monoclinic PTe<sub>3</sub>Zn (C2/m, monoclinic), 2D form, 1-layer-thick film; PBE+D3(BJ); cleaving energy: 0.36 J m⁻²
orthorhombic CoP (Pnma, orthorhombic), nickel-on-cobalt substitution, 1/16 substitution; DFT (LDA) (remark: doubtful: it includes the strain energy of another functional's geometry); energy of substitution: 0.60 eV
alpha-Ti (P63/mmc), neutral H interstitial, under +2.4% of biaxial strain in the (0001) plane, 36-atom cell, from the pure elements; SevenNet-0 (machine-learned potential); defect formation energy: -1.00 eV
rhombohedral BiSbSeTe<sub>2</sub> (R3m, rhombohedral), 2D form, number of layers: 3; HSEsol (remark: doubtful); ionization potential (IP): 4.97 eV
orthorhombic HgS<sub>2</sub>SeZn<sub>2</sub> (Imm2, orthorhombic); Stillinger-Weber (force field); modulus of rigidity (Hill average): 26.17 GPa; aggregate Young's modulus Y (VRH): 69.98 GPa
monoclinic B<sub>3</sub>Ga<sub>2</sub>N<sub>2</sub>P<sub>3</sub> (Cm, monoclinic); DFT (LDA); mass per unit volume: 4.114 g/cm3; average nearest-neighbour interatomic distance: 1.770 angstrom; a: 18.82 angstrom; b-axis length: 3.021 angstrom; lattice parameter c: 4.247 angstrom; angle between the a and c axes of the conventional cell: 101.7 °
trigonal C<sub>2</sub>Cr<sub>3</sub>N<sub>4</sub>Ti<sub>3</sub> (P3m1, trigonal); DFT (LDA) (remark: doubtful); electronic DOS in a window of about ±0.4 eV centered on the Fermi energy: 0.701 states/eV per atom; spin polarisation in the vicinity of the Fermi level: 20.21 %; maximum atom-resolved spin moment: 1.625 μB
monoclinic IrNi<sub>3</sub>Si<sub>4</sub> (Pm, monoclinic), neutral iridium antisite on the nickel site (site 2 of 3), supercell of 32 atoms; DFT (PBE); electronic DOS in a window of about ±0.4 eV centered on the Fermi energy: 0.279 states/eV per atom
ordered Al<sub>0.75</sub>Ga<sub>0.25</sub>Te<sub>0.25</sub>Se<sub>0.25</sub>S<sub>0.5</sub>, 2D form; DFT (r2SCAN); mean in-plane stiffness (2D Young's modulus): 78.27 N/m; mixing energy relative to isostructural Ga<sub>4</sub>TeSeS<sub>2</sub> and Al<sub>4</sub>TeSeS<sub>2</sub> sheets: -31.96 meV/atom
WNb2MoO10 (P-4m2); CHGNet 0.3.0 (machine-learned potential); modulus of rigidity (Hill average): 8.44 GPa; aggregate Young's modulus Y (VRH): 24.01 GPa; maximum zone-centre phonon frequency ω<sub>max</sub> of the modelled cell: 939.6 cm^-1; Hill-averaged Poisson ratio: 0.423
spinel Al<sub>2</sub>CdO<sub>4</sub> (Fd-3m, cubic); AM05; formation energy per atom: -2.42 eV per atom [measured: formation enthalpy -1917 kJ/mol (298 K, Kubaschewski's thermochemical tables)]
tetragonal SrTiO3 (I4/mcm), (100) surface, 11.1 Å film; hybrid DFT (HSE06); computed bandgap energy: 4.01 eV [measured: bulk SrTiO3 (perovskite, I4/mcm): band gap 3.26 eV (single crystal, 3 K, optical absorption)]